Computed values

Task: estimate the r2SCAN result for Gd2ZnSb4 (P-4m2).
Answer: cell volume per atom 26.7 Å³ per atom

Task: estimate the r2SCAN result for NaFe2TiO6 (C2).
Answer: cell volume per atom 12.5 Å³ per atom

Task: estimate the r2SCAN result for Mg2AlB2 (P-6m2).
Answer: cell volume per atom 13.5 Å³ per atom

Experimentally, BaSe (Fm-3m) has a volume of 35.94 Å³/atom (diffraction).
Task: estimate the PBE result for B1 BaSe.
Answer: cell volume per atom 36.9 Å³ per atom

In the lab, LaF3 (P-3c1) shows a volume of 13.74 Å³/atom (diffraction).
Task: estimate the r2SCAN result for LaF3 (Pmmn).
Answer: cell volume per atom 12.7 Å³ per atom

Task: estimate the r2SCAN result for YRhSi (Pnma).
Answer: cell volume per atom 18.0 Å³ per atom

Q: What does r²SCAN+rVV10 give for Sr2Pb(PO4)2 (R3m)?
A: The cell volume per atom is 12.9 Å³ per atom.

Q: What does r2SCAN give for Li2Mg (I4/mmm)?
A: The cell volume per atom is 20.3 Å³ per atom.

In experiments on Nd2NiO4 (Cmce), the volume is 13.05 Å³/atom (diffraction).
Q: What does r²SCAN+U give for Nd2NiO4 (Cmce)?
A: The cell volume per atom is 13.1 Å³ per atom.

Q: What does r²SCAN+rVV10 give for Ca2Bi4O7I2 (Cmm2)?
A: The cell volume per atom is 20.6 Å³ per atom.

Q: What does r²SCAN+rVV10 give for ThTiF8 (Pm)?
A: The cell volume per atom is 15.2 Å³ per atom.

Task: estimate the r2SCAN result for Sr2CaO3 (C2/c).
Answer: cell volume per atom 16.0 Å³ per atom